* triclinic dimagnesium diborate: DFT-HSE06 average volume per atom 9.5 Å^3/atom [measured: volume = 9.57 Å³/atom (diffraction)]
* CdGaAsS (space group Pca21): HSE06+D3 magnetic moment per atom 0.00 μ_B/atom
* Zn3V2O8 (space group Cmce): G0W0 with spin-orbit coupling calculated bandgap 4.70 eV [measured: band gap = 2.96 eV (powder, UV-vis absorption edge with integrating sphere)]
* OsAl3 (space group P63/mmc, #194), (10-10) facet: DFT-r2SCAN E_surf 1.65 J m⁻²
* orthorhombic magnesium germanium nitride: G0W0 with the Wannier-Mott model (from r2SCAN) (remark: with the binding by the Wannier-Mott model) calculated optical gap E_opt from G_0W_0 plus the Bethe-Salpeter equation 4.55 eV, energy of the lowest-lying direct excitonic state at the G₀W₀+BSE level 4.55 eV [measured: MgGeN2 (Pna21): band gap = 4.28 eV (film, optical transmittance)]
* Sr3AsP2 (space group P-62m, #189), temperature: 600, bands: hse06, carriers: holes, doping: 19: r2SCAN's bands fitted to HSE06's (without spin-orbit coupling) input band gap at the HSE06 level 1.07 eV
* Heusler Co2ZrSn, (210) facet: DFT-r2SCAN E_surf 2.14 J m⁻²
* PbTi2O6 (space group Pbcn): r2SCANh clamped-ion dielectric permittivity ε(∞) 6.01, lowest zone-centre optical mode frequency 67 1/cm, max. Gamma-point phonon frequency (incl. LO/TO splitting) 842 1/cm
* ordered Ga0.75Al0.25Sb (space group P-43m, #215): DD-RSH-CAM with spin-orbit coupling offset of the lowest direct gap above the band gap calculated with DD-RSH-CAM 0.09 eV
* Sr3GeBr2 (space group Immm, #71): perturbation theory (r2SCAN) clamped-ion permittivity ε∞ used for AMSET transport calculations 8.3
* CsGdS4 (space group P4/nbm, #125): DFT-r2SCAN (remark: without scattering by spins) a-axis lattice thermal conductivity at room temperature (r2SCAN, phonon BTE) 3.14 W/mK, b-axis lattice thermal conductivity at room temperature from the Boltzmann transport equation with r2SCAN 3.14 W/mK, c-axis κ_lat at room temperature from first-principles Boltzmann transport (r²SCAN) 1.40 W/mK, isotopically pure average lattice thermal conductivity at room temperature (r2SCAN, BTE) 2.57 W/mK, lattice contribution to the thermal conductivity at room temperature, maximized over direction (Boltzmann equation, r2SCAN functional) 3.14 W/mK
* trititanium pentaoxide (Ti3O5) (space group C2/m, #12): DFT-r2SCAN formation energy from the elements -3.22 eV atom⁻¹ [measured: formation enthalpy = -2459.4 kJ/mol, or -3.1862 eV/atom (298 K)]